First-principles data

In the lab, CoCl2 (R-3m) shows a volume of 21.09 Å³/atom (diffraction). r2SCAN+rVV10 predicts that CoCl2 [Pbca, no. 61] has a volume of 17 Å³ per atom.
r2SCAN predicts that CuTeCl6 [C2, no. 5] has a volume of 28 Å³ per atom.
r2SCAN predicts that WRe2Rh2 [R-3m, no. 166] (no spin) has a volume of 14 Å³ per atom.
r2SCAN gives TaOsSi [Pnma, no. 62] a volume of 15 Å³ per atom.
r2SCAN predicts that LiTi2Tc [Fm-3m, no. 225] has a volume of 15 Å³ per atom.
r2SCAN predicts that LiTaO2 [R3m] has a volume of 10 Å³ per atom.
r2SCAN predicts that BaPuF6 [C2, no. 5] has a volume of 14 Å³ per atom.
r2SCAN predicts that DySeF [P4/nmm, no. 129] has a volume of 18 Å³ per atom.
r2SCAN+U predicts that Fe2CrO3F3 [R-3, no. 148] has a volume of 11 Å³ per atom.
When NaCl (Fm-3m) is measured, the volume is 22.43 Å³/atom (298 K, diffraction). PBE predicts that NaCl [P4_2/mnm, no. 136] has a volume of 32 Å³ per atom.
When LiMnO2 (Pmmn) is measured, the volume is 9.24 Å³/atom (diffraction). r2SCAN+U predicts that LiMnO2 [Imma, no. 74] has a volume of 9 Å³ per atom.
Experiment gives GdPd2Al3 (P6/mmm) a volume of 17.60 Å³/atom (diffraction). r2SCAN gives GdPd2Al3 [P6/mmm, no. 191] a volume of 18 Å³ per atom.